Computed values

r²SCAN run on tetragonal BaMoO4 finished: atomic volume = 17 Å3/atom; vs measured: volume 16.67 Å³/atom (298 K, diffraction)